First-principles data

We ran HSE06+D3 on Cu (space group Fm-3m) and found that its isotropic shear modulus is 61.6 GPa, its isotropic Young's modulus is 164 GPa, its isotropic Poisson's ratio is 0.330, its elastic constant C11 is 197 GPa, its elastic constant C12 is 142 GPa and its elastic constant C13 is 142 GPa. In the lab, it shows a shear modulus of 44 GPa (approximate), a Young's modulus of 117 GPa (bulk material), a Poisson's ratio of 0.35 (298 K), a C11 of 168.4 GPa (cubic, single crystal, 298 K) and a C12 of 119.9 GPa (single crystal, 298 K).
When Si2ON2 (space group Cmc21) is calculated with r2SCAN0, the isotropic shear modulus is 107 GPa, the isotropic Young's modulus is 257 GPa, the isotropic Poisson's ratio is 0.206, the elastic constant C11 is 346 GPa, the elastic constant C12 is 88.5 GPa and the elastic constant C13 is 57.5 GPa. In experiments on it, the shear modulus is 100 GPa (ceramic, 99.6% dense), the Young's modulus is 230 GPa (ceramic, extrapolated to zero porosity, MgO additive, ultrasonic phase comparison) and the Poisson's ratio is 0.2 (polycrystal, 100% dense, ultrasonic pulse-echo overlap and resonance).
When Ti2AlC MAX phase (space group No. 194) is calculated with B3LYP, the isotropic shear modulus is 114 GPa, the isotropic Young's modulus is 269 GPa, the isotropic Poisson's ratio is 0.178, the elastic constant C11 is 307 GPa, the elastic constant C12 is 71.5 GPa and the elastic constant C13 is 56.6 GPa. As measured, it has a shear modulus of 118 GPa (polycrystal, ultrasonic speeds of sound), a Young's modulus of 277 GPa (polycrystal, ultrasonic speeds of sound) and a Poisson's ratio of 0.19 (polycrystal, ultrasonic speeds of sound).
When filled skutterudite CeOs4P12 is calculated with vdW-DF3-opt2, the isotropic shear modulus is 121 GPa, the isotropic Young's modulus is 297 GPa, the isotropic Poisson's ratio is 0.224, the elastic constant C11 is 349 GPa, the elastic constant C12 is 94.8 GPa and the elastic constant C13 is 94.8 GPa.
We ran PBE0 on spinel cadmium chromium selenide and found that its isotropic shear modulus is 29.8 GPa, its isotropic Young's modulus is 78.8 GPa, its isotropic Poisson's ratio is 0.321, its elastic constant C11 is 100 GPa, its elastic constant C12 is 60.2 GPa and its elastic constant C13 is 60.2 GPa.
When rock salt yttrium monosulfide is calculated with r2SCAN+D3, the isotropic shear modulus is 50.2 GPa, the isotropic Young's modulus is 130 GPa, the isotropic Poisson's ratio is 0.292, the elastic constant C11 is 256 GPa, the elastic constant C12 is 27.6 GPa and the elastic constant C13 is 27.6 GPa. Experiment gives YS (Fm-3m) a shear modulus of 48.88 GPa (NaCl type, polycrystal), a Young's modulus of 125.5 GPa (single crystal, isotropic average of ultrasonic single-crystal elastic constants), a Poisson's ratio of 0.284 (single crystal, isotropic average of ultrasonic single-crystal elastic constants), a C11 of 250 GPa and a C12 of 20 GPa.
When infinite-layer LaNiO2 is calculated with r2SCANh, the isotropic shear modulus is 77.0 GPa, the isotropic Young's modulus is 199 GPa, the isotropic Poisson's ratio is 0.294, the elastic constant C11 is 333 GPa, the elastic constant C12 is 143 GPa and the elastic constant C13 is 65.6 GPa.
When potassium sulfate (space group No. 62) is calculated with HSEsol, the isotropic shear modulus is 16.1 GPa, the isotropic Young's modulus is 41.4 GPa, the isotropic Poisson's ratio is 0.286, the elastic constant C11 is 59.1 GPa, the elastic constant C12 is 22.0 GPa and the elastic constant C13 is 20.4 GPa. Experimentally, it has a shear modulus of 17.4 GPa, a Young's modulus of 44.1 GPa and a Poisson's ratio of 0.27.
When hcp technetium is calculated with revPBE, the isotropic shear modulus is 130 GPa, the isotropic Young's modulus is 339 GPa, the isotropic Poisson's ratio is 0.305, the elastic constant C11 is 470 GPa, the elastic constant C12 is 222 GPa and the elastic constant C13 is 173 GPa. Measurements on it find a shear modulus of 123 GPa (hcp, polycrystal, 298 K), a Young's modulus of 318 GPa (hcp, polycrystal, 298 K) and a Poisson's ratio of 0.316 (hcp, polycrystal, 78 K).
When zircon gadolinium vanadate is calculated with vdW-DF3-opt2, the isotropic shear modulus is 46.2 GPa, the isotropic Young's modulus is 124 GPa, the isotropic Poisson's ratio is 0.340, the elastic constant C11 is 235 GPa, the elastic constant C12 is 44.7 GPa and the elastic constant C13 is 81.5 GPa.
When rhodochrosite (manganese carbonate) (space group No. 167) is calculated with LAK, the isotropic shear modulus is 47.5 GPa, the isotropic Young's modulus is 125 GPa, the isotropic Poisson's ratio is 0.315, the elastic constant C11 is 217 GPa, the elastic constant C12 is 92.3 GPa and the elastic constant C13 is 76.3 GPa. In experiments on it, the C11 is 224 GPa (Brillouin scattering), the C12 is 93 GPa (Brillouin scattering) and the C13 is 76 GPa (Brillouin scattering).
When yttrium orthoaluminate perovskite is calculated with r2SCAN+D3, the isotropic shear modulus is 128 GPa, the isotropic Young's modulus is 321 GPa, the isotropic Poisson's ratio is 0.250, the elastic constant C11 is 322 GPa, the elastic constant C12 is 138 GPa and the elastic constant C13 is 135 GPa.
We ran revPBE+D3 on alpha-scandium and found that its isotropic shear modulus is 36.0 GPa, its isotropic Young's modulus is 89.3 GPa, its isotropic Poisson's ratio is 0.241, its elastic constant C11 is 110 GPa, its elastic constant C12 is 39.1 GPa and its elastic constant C13 is 27.8 GPa. As measured, it has a shear modulus of 29.1 GPa (hexagonal), a Young's modulus of 74.4 GPa (hexagonal), a Poisson's ratio of 0.279 (hcp, α, 298 K), a C11 of 98.1 GPa (α, close-packed hexagonal, single crystal, 300 K), a C12 of 44.8 GPa (single crystal, 300 K) and a C13 of 29.4 GPa (α, close-packed hexagonal, single crystal, 300 K).
We ran PBEsol on frankdicksonite (barium fluoride) and found that its isotropic shear modulus is 25.9 GPa, its isotropic Young's modulus is 68.2 GPa, its isotropic Poisson's ratio is 0.316, its elastic constant C11 is 96.0 GPa, its elastic constant C12 is 44.7 GPa and its elastic constant C13 is 44.7 GPa. In the lab, it shows a shear modulus of 25.1 GPa (frankdicksonite, 298 K), a Young's modulus of 65 GPa (cubic, polycrystal, 293 K), a Poisson's ratio of 0.31 (fluorite), a C11 of 90.7 GPa (293 K) and a C12 of 40 GPa.
We ran HSE06+D3 on rock salt vanadium nitride and found that its isotropic shear modulus is 210 GPa, its isotropic Young's modulus is 507 GPa, its isotropic Poisson's ratio is 0.209, its elastic constant C11 is 732 GPa, its elastic constant C12 is 69.8 GPa and its elastic constant C13 is 69.8 GPa. When it is measured, the shear modulus is 159 GPa (isotropic average) and the Young's modulus is 380 GPa (cubic, 298 K). When VN (Fm-3m) is measured, the Poisson's ratio is 0.256 (film, VRH average of measured elastic constants). When VN (cubic, Fm-3m) is measured, the C11 is 537 GPa (epitaxial single-crystal film on MgO(001), 2.6 um thick, SAW velocity directional variation) and the C12 is 121 GPa (epitaxial single-crystal film on MgO(001), 1.2 um thick, SAW velocity directional variation).
When rock salt titanium carbide is calculated with BLYP, the isotropic shear modulus is 167 GPa, the isotropic Young's modulus is 403 GPa, the isotropic Poisson's ratio is 0.211, the elastic constant C11 is 454 GPa, the elastic constant C12 is 122 GPa and the elastic constant C13 is 122 GPa. As measured, it has a shear modulus of 188.51 GPa, a Young's modulus of 430 GPa (whisker), a Poisson's ratio of 0.19, a C11 of 513 GPa (single crystal, 298 K) and a C12 of 113 GPa (NaCl structure).
When half-Heusler HfCoSb is calculated with LDA, the isotropic shear modulus is 93.8 GPa, the isotropic Young's modulus is 237 GPa, the isotropic Poisson's ratio is 0.262, the elastic constant C11 is 317 GPa, the elastic constant C12 is 90.3 GPa and the elastic constant C13 is 90.3 GPa. Experiment gives HfCoSb (F-43m) a Young's modulus of 192 GPa (half-Heusler, polycrystal, spark plasma sintered, PEM).
When sodium iodide (space group No. 225) is calculated with HSE06, the isotropic shear modulus is 8.92 GPa, the isotropic Young's modulus is 22.5 GPa, the isotropic Poisson's ratio is 0.261, the elastic constant C11 is 31.0 GPa, the elastic constant C12 is 8.0 GPa and the elastic constant C13 is 8.0 GPa. As measured, NaI (Fm-3m) has a shear modulus of 8.5 GPa (cubic, 293 K, polycrystal average from single-crystal data), a Young's modulus of 22 GPa, a Poisson's ratio of 0.28 (single crystal, 300 K, isotropic average of handbook single-crystal elastic constants), a C11 of 30.3 GPa (NaCl type, single crystal, 298 K) and a C12 of 9 GPa (single crystal).
We ran r2SCAN+D3 on omega-tungsten diboride and found that its isotropic shear modulus is 245 GPa, its isotropic Young's modulus is 594 GPa, its isotropic Poisson's ratio is 0.212, its elastic constant C11 is 637 GPa, its elastic constant C12 is 150 GPa and its elastic constant C13 is 201 GPa.
We ran r2SCAN+rVV10 on zinc blende boron arsenide and found that its isotropic shear modulus is 138 GPa, its isotropic Young's modulus is 313 GPa, its isotropic Poisson's ratio is 0.137, its elastic constant C11 is 292 GPa, its elastic constant C12 is 69.4 GPa and its elastic constant C13 is 69.4 GPa. Experiment gives BAs (F-43m) a shear modulus of 128 GPa (cubic), a Young's modulus of 388 GPa (cubic, single crystal), a Poisson's ratio of 0.22 (cubic), a C11 of 285 GPa (zinc blende, single crystal, surface acoustic waves and picosecond ultrasonics) and a C12 of 76 GPa (single crystal, 295 K, picosecond interferometry).
We ran PBEsol on alpha-Sn (space group Fd-3m) and found that its isotropic shear modulus is 22.3 GPa, its isotropic Young's modulus is 56.7 GPa, its isotropic Poisson's ratio is 0.273, its elastic constant C11 is 62.4 GPa, its elastic constant C12 is 31.3 GPa and its elastic constant C13 is 31.3 GPa. Experiment gives Sn (Fd-3m) a C11 of 69 GPa (gray tin, 300 K) and a C12 of 29 GPa (diamond). Experiment gives Sn (I41/amd) a shear modulus of 20 GPa, a Young's modulus of 55 GPa (298 K) and a Poisson's ratio of 0.34 (polycrystal, rolled).
We ran optB88-vdW on eitelite Na2Mg(CO3)2 and found that its isotropic shear modulus is 40.0 GPa, its isotropic Young's modulus is 102 GPa, its isotropic Poisson's ratio is 0.272, its elastic constant C11 is 180 GPa, its elastic constant C12 is 47.6 GPa and its elastic constant C13 is 33.7 GPa.
When CuAu-type NbIr is calculated with PBE0, the isotropic shear modulus is 111 GPa, the isotropic Young's modulus is 295 GPa, the isotropic Poisson's ratio is 0.331, the elastic constant C11 is 481 GPa, the elastic constant C12 is 178 GPa and the elastic constant C13 is 197 GPa. When it is measured, the Young's modulus is 268 GPa (L1_0).
When iron chromite (space group No. 227) is calculated with MS2, the isotropic shear modulus is 61.0 GPa, the isotropic Young's modulus is 165 GPa, the isotropic Poisson's ratio is 0.356, the elastic constant C11 is 250 GPa, the elastic constant C12 is 163 GPa and the elastic constant C13 is 163 GPa. When it is measured, the shear modulus is 104.9 GPa (chromite, spinel, single crystal, 298 K), the C11 is 322.5 GPa (chromite, single crystal, 298 K) and the C12 is 143.7 GPa (chromite, single crystal, 298 K).
We ran r2SCAN+rVV10 on CaCu5-type lanthanum pentanickel (space group No. 191) and found that its isotropic shear modulus is 65.1 GPa, its isotropic Young's modulus is 171 GPa, its isotropic Poisson's ratio is 0.313, its elastic constant C11 is 224 GPa, its elastic constant C12 is 118 GPa and its elastic constant C13 is 100 GPa. When it is measured, the shear modulus is 55.5 GPa (single crystal), the Young's modulus is 162.8 GPa (0 K, resonant ultrasound), the Poisson's ratio is 0.31 (ultrasound), the C11 is 190 GPa (hexagonal), the C12 is 96.9 GPa (hexagonal) and the C13 is 84.8 GPa (hexagonal).
We ran revTPSS on gamma titanium aluminide and found that its isotropic shear modulus is 75.9 GPa, its isotropic Young's modulus is 189 GPa, its isotropic Poisson's ratio is 0.243, its elastic constant C11 is 220 GPa, its elastic constant C12 is 57.8 GPa and its elastic constant C13 is 91.0 GPa. Measurements on TiAl (L1_0, P4/mmm) find a Young's modulus of 173 GPa (298 K). Measurements on TiAl (γ, P4/mmm) find a shear modulus of 70.1 GPa and a Poisson's ratio of 0.238.
We ran PBEsol on zinc blende copper(I) chloride and found that its isotropic shear modulus is 11.2 GPa, its isotropic Young's modulus is 31.6 GPa, its isotropic Poisson's ratio is 0.416, its elastic constant C11 is 71.1 GPa, its elastic constant C12 is 58.5 GPa and its elastic constant C13 is 58.5 GPa. In experiments on it, the shear modulus is 8.78 GPa (zincblende, Hill average from single-crystal stiffnesses, ultrasonic pulse), the Young's modulus is 24.8 GPa, the Poisson's ratio is 0.396 (zincblende, Hill average from single-crystal stiffnesses, ultrasonic pulse), the C11 is 45.4 GPa (sphalerite) and the C12 is 36.3 GPa (cubic, single crystal, 298 K).
We ran PBEsol on B2 nitinol (space group No. 221) and found that its isotropic shear modulus is 30.0 GPa, its isotropic Young's modulus is 85.2 GPa, its isotropic Poisson's ratio is 0.420, its elastic constant C11 is 194 GPa, its elastic constant C12 is 168 GPa and its elastic constant C13 is 168 GPa. As measured, it has a Young's modulus of 83 GPa (austenite, approximate), a Poisson's ratio of 0.33 (austenite), a C11 of 180 GPa (B2) and a C12 of 150 GPa (B2). As measured, TiNi (phase not stated) has a shear modulus of 27 GPa (parent (austenite) phase).
When C-type yttrium oxide is calculated with revTPSS, the isotropic shear modulus is 62.6 GPa, the isotropic Young's modulus is 164 GPa, the isotropic Poisson's ratio is 0.307, the elastic constant C11 is 210 GPa, the elastic constant C12 is 106 GPa and the elastic constant C13 is 106 GPa. As measured, it has a shear modulus of 65.9 GPa (ceramic, dynamic elastic sphere resonance), a Young's modulus of 175 GPa (bixbyite), a Poisson's ratio of 0.3 (cubic, 293 to 1273 K), a C11 of 223.6 GPa (single crystal, 295 K, Brillouin spectroscopy) and a C12 of 101 GPa (cubic, single crystal, 298 K).
We ran vdW-DF2 on calcium magnesium orthosilicate olivine and found that its isotropic shear modulus is 54.6 GPa, its isotropic Young's modulus is 138 GPa, its isotropic Poisson's ratio is 0.267, its elastic constant C11 is 142 GPa, its elastic constant C12 is 69.9 GPa and its elastic constant C13 is 53.8 GPa. In experiments on CaMgSiO4 (Pnma), the shear modulus is 55.2 GPa (monticellite (olivine), single crystal, 298 K, isotropic average).
We ran r2SCAN+D4 on pyrite-type platinum diarsenide and found that its isotropic shear modulus is 101 GPa, its isotropic Young's modulus is 250 GPa, its isotropic Poisson's ratio is 0.235, its elastic constant C11 is 341 GPa, its elastic constant C12 is 65.8 GPa and its elastic constant C13 is 65.8 GPa.
We ran PBEsol on potassium iodide (space group No. 225) and found that its isotropic shear modulus is 6.14 GPa, its isotropic Young's modulus is 15.8 GPa, its isotropic Poisson's ratio is 0.285, its elastic constant C11 is 29.7 GPa, its elastic constant C12 is 3.5 GPa and its elastic constant C13 is 3.5 GPa. Measurements on KI (Fm-3m) find a shear modulus of 6.21 GPa, a Young's modulus of 15 GPa (polycrystal, 298 K), a Poisson's ratio of 0.289 (rock salt, single crystal, 295 K, Hill average of single-crystal constants, ultrasonic pulse), a C11 of 26.7 GPa (adiabatic) and a C12 of 4.5 GPa (cubic, single crystal, 300 K).